- Pt (P63/mmc): DFT (PBEsol) V/N 15.1 Å³/atom; vs measured: Pt (Fm-3m): volume = 15.08 Å³/atom (diffraction)
- Ti3Ni3Ge2Si(10-10) surface (P-62m, #189), t_film = 21.3 Å: DFT (LDA) density of electronic states g(E) within roughly 0.2 eV on either side of the Fermi level 0.803 states/eV per atom
- Mn8Os2SiGe (C2/m, #12): hybrid DFT (HSE06) (remark: doubtful: it includes the strain energy of another functional's geometry) ΔE_f 0.25 eV/atom
- HPN2 (P212121, #19), neutral vacancy on the N sublattice (3-fold site), calculated in a cell of 32 atoms: DD-r²SCANH calculated HOMO-LUMO energy gap ΔE_HL 3.768 eV, total spin moment per cell 1 μ_B, maximum site-projected spin moment 0.272 μ_B
- Y3ScO (R-3m, #166), Cl atom occupying an O lattice site, on 1 of 7 sublattice sites: hybrid DFT (HSE06) substitutional energy 2.74 eV
- Cd5S3Te2 (Cm), N substituting for S (site 3 of 3), 1 in 9: PET-OMat-S (machine-learned potential) substitutional energy 3.14 eV
- Cu2GeS3 (Imm2, #44), F atom occupying a S lattice site (next to 2 Cu and 2 Ge), on 1 of 15 sublattice sites: hybrid DFT (HSE06) density of electronic states g(E) within roughly 0.4 eV on either side of the Fermi level 0.178 states/eV per atom
- ScAgGa (P-6m2): DFT (LDA) density of electronic states g(E) within roughly 0.4 eV on either side of the Fermi level 0.668 states/eV per atom